DFT results

| crystal | symmetry | case | method | remark | result | lab value |
|---|---|---|---|---|---|---|
| orthorhombic MgScWO₄ | #74 | - | DFT-r2SCAN | - | atomic volume 11.4 Å^3/atom | - |
| 2H-WS₂ | #194 | under biaxial strain of +2% in the (0001) plane | vdW-DF3-opt1 | - | strain energy 12.14 meV/atom; average in-plane stress (tensile positive) 5.530 GPa | - |
| Ca2PtSe | R-3m | on the lattice of Ba2PtSe | DD-RSH-CAM | - | theoretical direct band gap 1.720 eV | - |
| trigonal CsYHgBr₆ | #149 | P = 3 GPa | DFT-HSE06 | - | theoretical direct band gap 3.086 eV | - |
| tetragonal V₃O₄ | #139 | constrained to the Ti₃O₄ lattice | DFT-r2SCAN | doubtful: the cells may be in different spin or electronic states, so their differences needn't come from the stated change | DOS within ~0.2 eV of EF 0.962 states/eV per atom; spin polarization around the Fermi energy 87.27 %; maximum local spin moment 1.891 Bohr magnetons | - |
| trigonal BaMg₅P₄ | #164 | [11̄00] axis strained uniaxially by +2.25% | DFT-r2SCAN | without LO-TO splitting | highest phonon wavenumber at q = 0 (without LO–TO splitting) 358 1/cm | - |
| cubic MgTaRu₂ | #225 | - | DFT (LDA) | - | atomic volume 14.5 Å^3/atom | - |
| HfZrCoNi | Amm2 | +1% biaxial strain in the (001) plane | r2SCAN+rVV10 | - | DOS within ~0.2 eV of EF 0.787 states/eV per atom; mean Fermi speed 3.043 10⁵ m/s; strain energy 1.333 meV/atom; average in-plane stress (tensile positive) 1.262 GPa | - |
| tetragonal ScPdCuGe₂ | #119 | under biaxial strain of -3.6% in the (001) plane | rMS-RPBEl | - | atomic volume 15.9 Å^3/atom | - |
| cubic perovskite BaZrO₃ | - | [001] axis strained uniaxially by -1% | B3PW91 | - | theoretical band gap 4.86 eV | unstrained BaZrO3 (perovskite, Pm-3m): band gap = 5.0 eV (powder, optical spectroscopy) |
| Al4CN2O | I-42m | at 3 GPa | PBEsol+D3(BJ) | - | theoretical direct band gap 2.446 eV | - |
| rhombohedral MgZn₄S₄Se | #160 | - | r2SCAN+D3(BJ) | - | hole effective mass (harmonic mean over directions) 0.459 mₑ | - |
| orthorhombic WCo₂ | #71 | - | PBEsol+SOC | - | DOS within ~0.2 eV of EF 1.289 states/eV per atom; maximum local spin moment 0.460 Bohr magnetons; maximum absolute m_orb over all atomic sites 0.051 Bohr magnetons | - |
| orthorhombic LaCoC₂ | #38 | - | DFT-PBEsol | - | formation energy per atom -0.32 eV/atom | - |
| tetragonal La₂TiNbGe₂ | #115 | - | DFT-PBEsol | - | atomic volume 22.5 Å^3/atom | - |
| SnGe9 | Cm | - | MACE-MPA-0 (machine-learned potential) | - | lowest zone-center optical phonon frequency (negative if imaginary) 64.49 1/cm | - |
| orthorhombic ScVO₄ | #63 | - | vdW-DF3-opt1 | doubtful | hole effective mass (harmonic mean over directions) 1.945 mₑ | - |
| LaSc2NSe2 | P-3m1 | - | MACE-MPA-0 (machine-learned potential) | - | bulk modulus B0 90 GPa | - |
| trigonal Cd₃Mg₃S₄Se₂ | #156 | - | DFT-r2SCAN | without LO-TO splitting | highest phonon wavenumber at q = 0 (without LO–TO splitting) 383 1/cm | - |
| rhombohedral Mg₃N₂ | #167 | P = 8 GPa | DFT-PBEsol | - | theoretical band gap 1.55 eV | Mg3N2 (Ia-3) at ambient pressure: band gap = 2.8 eV |
| rhombohedral NiSnO₃ | #161 | - | PET-OMat-S (machine-learned potential) | not the ground state | polycrystalline shear modulus in the Voigt-Reuss-Hill approximation 83.17 GPa; modulus of elasticity (Hill average) 214.0 GPa; c11 288.4 GPa; c12 123.3 GPa; c13 111.4 GPa; c33 241.9 GPa | - |
| NaSr2O6I | R-3 | - | PBEsol+D3(BJ) | - | conduction-band effective mass 0.60 mₑ | - |
| cubic Y₆Al₂O | #225 | - | PET-OMAD-S (machine-learned potential) | - | bulk modulus B0 64 GPa | - |
| CuAgSe4O10 | P-1 | - | rVV10 | - | formation energy per atom -0.73 eV/atom | - |
| tetragonal HgTe | #136 | under biaxial strain of +1.5% in the (001) plane | PBEsol+D3(BJ) | - | strain energy 2.423 meV/atom; average in-plane stress (tensile positive) 0.754 GPa | - |
| cubic NaAg₃ZrSe₄ | #215 | - | PET-OMAD-S (machine-learned potential) | - | polycrystalline shear modulus in the Voigt-Reuss-Hill approximation 8.36 GPa; modulus of elasticity (Hill average) 23.19 GPa; c11 55.24 GPa; c12 23.40 GPa; c44 5.27 GPa; ν (Hill average) 0.386 | - |
| rhombohedral Mo₃Co₃Al₂ | #155 | - | EAM (force field) | - | polycrystalline shear modulus in the Voigt-Reuss-Hill approximation 50.19 GPa; modulus of elasticity (Hill average) 134.4 GPa; c11 218.4 GPa; c12 110.7 GPa; c13 106.5 GPa; c33 178.0 GPa | - |
| chalcopyrite MgSiP2 | I-42d | - | DFT-r2SCAN | - | formation energy per atom -0.53 eV/atom | - |
| tetragonal LaSc₂Ga₃ | #123 | under biaxial strain of +0.8% in the (001) plane | r2SCAN+D3(BJ)-ATM | - | DOS within ~0.2 eV of EF 0.453 states/eV per atom; strain energy 0.956 meV/atom; average in-plane stress (tensile positive) 0.846 GPa | - |
| rhombohedral KAsF₆ | #148 | uniaxially strained by +3% along [0001], zero transverse strain | DFT-PBEsol | - | lowest zone-center optical phonon frequency (negative if imaginary) 25.35 1/cm; ε∞ (isotropic average) 1.965; n∞ (orientational average) 1.402; optical anisotropy Δn (ne − no) 0.011 | - |
| orthorhombic Ge₂Si | #44 | [001] axis strained uniaxially by -4.5% | DFT-r2SCAN | - | strain energy 15.84 meV/atom; axial stress under uniaxial loading (tensile positive) -4.913 GPa | - |
| tetragonal Sc₂RuAg₂ | #139 | - | PET-OMat-S (machine-learned potential) | - | atomic volume 18.1 Å^3/atom | - |